formula & symmetry & system & method & result & observed \\
\hline
ordered CsI₂.₅Cl₀.₅ & No. 166 & - & HSE06 & orientationally averaged effective hole mass (harmonic average) 2.038 m_e; max. Γ phonon freq. (computed cell) 153.2 1/cm; formation energy referenced to the R3̄m phases of CsCl₃ and CsI₃ 60.68 meV/atom & - \\
HfGe3O8 & Pm & - & HSE06+BSE & binding energy of the lowest zero-momentum exciton 0.926 eV; lowest optically allowed excitonic transition energy 4.304 eV; n(589 nm) with excitonic effects 1.882 & - \\
1T-TiS2 & P-3m1 & -2% uniaxial strain along [11-20] & r2SCAN+rVV10 & volume 19.0 Å³/atom & unstrained TiS2 (P-3m1): volume = 19.14 Å³/atom (diffraction) \\
Mn-Co-Al compound Mn₂CoAl₃ & No. 123 & - & MACE-MPA-0 (machine-learned potential) & K0 138 GPa & - \\
ZrVAg & P4/nmm & - & PET-OMAD-S (machine-learned potential) & C44 23.40 GPa; ν_VRH 0.416; aggregate compressional wave velocity VP 4.216 km/s; shear sound speed (polycrystalline) 1.601 km/s; Debye characteristic temperature from elastic data 209.8 K & - \\
ZrNi2Cd3 & P6/mmm & - & HSE06 & wavenumber of the lowest-lying optical phonon at the Brillouin zone centre (negative if imaginary) -54.21 1/cm & - \\
scandium indium oxide (Sc₇InO₁₂) & No. 6 & - & PBEsol & volume 10.4 Å³/atom & - \\
ordered In₀.₈Al₀.₂Sb & No. 82 & - & HSE06 & computed Eg 0.67 eV & - \\
V3In & Pm-3n & - & r²SCAN & volume 15.1 Å³/atom & - \\
Cs3NbO2S2 & Imm2 & - & PET-OMat-S (machine-learned potential) & K0 11 GPa & - \\
Zr8Pt2AgAu & I4/mmm & - & PET-OMat-S (machine-learned potential) & volume 20.8 Å³/atom & - \\
V2Si & I4/mcm & - & optPBE-vdW & electronic DOS in a window of about ±0.2 eV centered on the Fermi energy 1.139 states/eV per atom & - \\
strontium calcium selenide (SrCa₂Se₃) & No. 164 & - & DSH & computed Eg 3.53 eV & - \\
AlB₃P₃As & No. 6 & - & r²SCAN & K0 130 GPa & - \\
GaBrI2 & C2/m & - & HSE06+D3 & smallest first-neighbour distance of iodine 2.472 Å; longest I–neighbour distance in the first coordination sphere 2.481 Å & - \\
H₅NBr₂ & No. 44 & - & r2SCAN+D3(BJ) & formation energy -0.58 eV/atom & - \\